According to RPBE, Cs3Rb5O4 [R3m] has a bulk modulus of 5 GPa.
At the PET-MAD-S 1.6 (machine-learned potential) level, KAgI2 [P-3m1] shows a bulk modulus of 22 GPa.
At the PET-OMAD-S (machine-learned potential) level, AlWCAs [P3m1] shows a bulk modulus of 146 GPa.
At the PBE level, Ge2N2O [Cmc2_1] shows a bulk modulus of 80 GPa.
According to bond-order (force field), CdZn2Te3 [C222_1] has a bulk modulus of 48 GPa.
At the rev-vdW-DF2 level, WMoSe2Te2 [P-6m2] shows a bulk modulus of 46 GPa.
Experiment gives SnO (P4/nmm) a bulk modulus of 35 GPa (powder, energy-dispersive X-ray diffraction under pressure). According to LDA, tetragonal SnO has a bulk modulus of 44 GPa.
According to MACE-MPA-0 (machine-learned potential), InOH [Fddd] has a bulk modulus of 103 GPa.